Calculated properties

According to DFT (PBEsol), KCuS (space group P63/mmc) has a calculated band gap of 0.5 eV. At the hybrid DFT (HSE06) level, SrO2 (space group Cmcm) shows a density of 3.793 g/cm³, a mean distance to the nearest neighbour of 1.826 Å, a lattice constant a of 5.126 Å, a lattice constant b of 8.330 Å, a lattice constant c of 4.907 Å and a mean distance from the Sr site to its 8 nearest neighbours of 2.550 Å. Experimentally, SrO2 (I4/mmm) has a density of 4.78 g/cm³. At the MACE-MPA-0 (machine-learned potential) level, Ca₂Pd₃Sb (space group R3̄m, #166) shows a shear modulus (Hill average) of 31.06 GPa, a Young's modulus (Hill average) of 81.48 GPa, an elastic constant C11 of 118.3 GPa, an elastic constant C12 of 35.69 GPa, an elastic constant C13 of 51.96 GPa and an elastic constant C33 of 139.5 GPa. According to PET-OMAD-S (machine-learned potential), Cu₂SiO₃ (space group Cmc2₁, #36) (remark: doubtful; without LO-TO splitting) has a highest zone-center phonon frequency of 1155 cm⁻¹. According to BEEF-vdW, AlLaPtAu (space group R3m, #160) has a volume of 22 Å³ per atom. According to DD-r2SCANH, Ba2GeS4 (space group Ama2) has a calculated band gap of 4.5 eV. According to optPBE-vdW, fluorite-type nickel disilicide ((110) in-plane biaxial strain of +2.25%) has a calculated band gap of 0.0 eV. According to optB86b-vdW, pyrite palladium diselenide ((001) in-plane biaxial strain of +1.5%) has a volume of 20 Å³ per atom. Experiment gives unstrained PdSe2 (Pbca) a volume of 21.20 Å³/atom (diffraction). According to PET-MAD-S 1.6 (machine-learned potential), TaNbW4Mo2 (space group P-4m2) has an elastic constant C44 of 99.69 GPa, a Poisson's ratio (Hill average) of 0.287, a longitudinal speed of sound in a polycrystal of 4.662 km/s, a transverse speed of sound in a polycrystal of 2.547 km/s and an elastic Debye temperature of 333.0 K. According to DFT (PBEsol), ordered Mg₀.₄Zn₀.₆Te (space group R3m, #160) has a calculated band gap of 1.4 eV. According to DFT (LDA), TiTaW₂Mo₄ (space group P4/mmm, #123) (remark: doubtful: it includes the strain energy of another functional's geometry) has a formation energy of -0.1 eV per atom. At the HISS level, TaNbRu4Pt2 (space group I4/mmm) (remark: without LO-TO splitting) shows a highest zone-center phonon frequency of 262 cm⁻¹.